CdMgCl4 [C2/m]; DFT-LDA; calculated band gap E_g 3.59 eV
Ge3Si [P-4m2]; HSE06 hybrid DFT; calculated band gap E_g 0.79 eV
W3Mo5N8 [P-6m2], at 20 gigapascals; r2SCAN meta-GGA; calculated band gap E_g 0.00 eV
W3MoS8 [Imm2]; DFT-LDA; calculated band gap E_g 0.77 eV [experiment: Mo0.25W0.75S2 (alloy, P63/mmc): optical gap 1.9 eV (1 layer, reflectance contrast at room temperature)]